First-principles data

CoFe (Cmmm) | MEAM (force field) | volume: 11.4 Å³ per atom; vs measured: CoFe (Pm-3m): volume 11.66 Å³/atom (diffraction)
MnP-type PtGe | DFT (PBEsol) | volume: 16.2 Å³ per atom; vs measured: volume 16.08 Å³/atom (diffraction)
Cs2LiSbI6 (Amm2) | DFT (PBE) | volume: 46.9 Å³ per atom
Mo2WGeSi5 (Cm) | DFT (PBEsol) | volume: 13.6 Å³ per atom
Y2Sc2HfZrO10 (Cm) | SevenNet-0 (machine-learned potential) | volume: 14.9 Å³ per atom
AgCu2Sn (P21/m) | DFT (PBE) | volume: 16.3 Å³ per atom
TiSi (Cmmm) | DFT (PBE) | volume: 14.6 Å³ per atom
HfZrGeSiO8 (I-4) | DFT (PBE) | volume: 10.3 Å³ per atom
ordered Al1.5Ga0.5O3 (Cm) | revPBE+D3 | volume: 9.8 Å³ per atom
MoCo3 (Pm-3m) | DFT (PBEsol) | volume: 11.2 Å³ per atom; vs measured: MoCo3 (P63/mmc): volume 11.69 Å³/atom (diffraction)
NaAgLi2S2 (P-4m2) | DFT (PBE) | volume: 18.9 Å³ per atom
InAl2GaO6 (Cm) | DFT (PBE) | volume: 11.3 Å³ per atom